DFT results

HISS predicts that Sc2TiZnN (P4/mmm) has a calculated VBM–CBM gap of 0.00 eV.
OFR2 predicts that CaP4 (P21/c) has a calculated VBM–CBM gap of 0.52 eV.
Experimentally, unstrained CdSnAs2 (chalcopyrite, I-42d) has a band gap of 0.26 eV (0 K). HSE gives chalcopyrite CdSnAs2 (I-42d, #122) (uniaxial strain ε = +1% along [110]) a calculated VBM–CBM gap of 0.22 eV.
HSE gives orthorhombic CdBeSSe (Pmn21, #31) a calculated VBM–CBM gap of 2.98 eV.
r2SCAN-L gives Ga2SiS (I-42d) a calculated VBM–CBM gap of 1.57 eV.
HSE predicts that trigonal zirconium titanium palladium silicide (ZrTi2Pd3Si3) (P3m1, #156) has a calculated VBM–CBM gap of 1.08 eV.
AM05 predicts that tetragonal iron zinc germanide (Fe6ZnGe) (P4/mmm, #123) (-0.8% biaxial strain parallel to (001)) has a calculated VBM–CBM gap of 0.00 eV.
GGA-PBEsol predicts that rhombohedral MgCN2 (R-3m, #166) (+2.25% shear, axes [11-20] and [1-100]) has a calculated VBM–CBM gap of 3.62 eV.
MN15 gives Na2HgSe2 (I4/mmm) (-0.8% biaxial strain in the (001) plane) a calculated VBM–CBM gap of 3.19 eV.
HSE gives tetragonal magnesium cadmium zinc sulfide (Mg2CdZn2S5) (I-4m2, #119) (+3% biaxial strain parallel to (001)) a calculated VBM–CBM gap of 3.24 eV.
GGA-PBEsol predicts that monoclinic iridium rhodium silicide (Ir5RhSi4) (C2/m, #12) (+3.6% biaxial strain parallel to (001)) has a calculated VBM–CBM gap of 0.00 eV.
DD-PBE0 predicts that layered perovskite Rb2MgF4 (uniaxial strain ε = +3% along [100]) (remark: doubtful: the differences between the cells may be largely numerical noise or rounding) has a calculated VBM–CBM gap of 11.91 eV.
Measurements on TaNi2Al (Heusler, Fm-3m) find a band gap of 0 eV (a metal, no gap). HSE gives tetragonal Ta-Ni-Al compound TaNi2Al (P4/mmm, #123) a calculated VBM–CBM gap of 0.00 eV.
evGW0@r2SCAN predicts that monoclinic lithium calcium iodide (Li2CaI4) (C2/m, #12) has a calculated VBM–CBM gap of 6.66 eV.
HSE predicts that orthorhombic Sc-Ni-Cu compound ScNiCu (Imma, #74) has a calculated VBM–CBM gap of 0.00 eV.
RS-DDH predicts that monoclinic Zn2CdHgS3Se (Pm, #6) (-2.4% biaxial strain parallel to (001)) has a calculated VBM–CBM gap of 1.62 eV.
HSE predicts that cubic Ca6HfSe2S6 (Fm-3m, #225) has a calculated VBM–CBM gap of 3.25 eV.
Experiment gives unstrained Ca2CuO3 (Immm) a band gap of 1.7 eV (electron spectroscopy). HSEsol predicts that orthorhombic calcium copper oxide (Ca2CuO3) (Immm, #71) (uniaxial strain ε = -3% along [100]) has a calculated VBM–CBM gap of 0.00 eV.
HSE predicts that hexagonal strontium silver copper arsenide (Sr2AgCuAs2) (P-6m2, #187) has a calculated VBM–CBM gap of 0.54 eV.
BEEF-vdW gives LiVTe2 (P63/mmc) (+2% biaxial strain in the (0001) plane) (remark: doubtful: the gap is so narrow that the bands may be crossed or inverted) a calculated VBM–CBM gap of 0.13 eV.
HISS predicts that PbMgC2O6 (R-3) (on the lattice of BaMgC2O6) has a calculated VBM–CBM gap of 6.30 eV.
Measurements on Mn0.5Cd0.5S (alloy) find an optical gap of 2.24 eV (powder, direct-gap plot, (αhν)^2, diffuse reflectance Tauc plot). r2SCAN+rVV10 gives orthorhombic cadmium manganese sulfide (CdMnS2) (Pmm2, #25) (remark: not the ground state) a calculated VBM–CBM gap of 0.97 eV.
PBEsol0 gives tetragonal indium gallium phosphide (In2GaP3) (I-4m2, #119) (at a pressure of 1 GPa) a calculated VBM–CBM gap of 2.24 eV.
HSE predicts that LuAuSi (P63mc) (on the lattice of LaAuSi) (remark: doubtful) has a calculated VBM–CBM gap of 0.00 eV.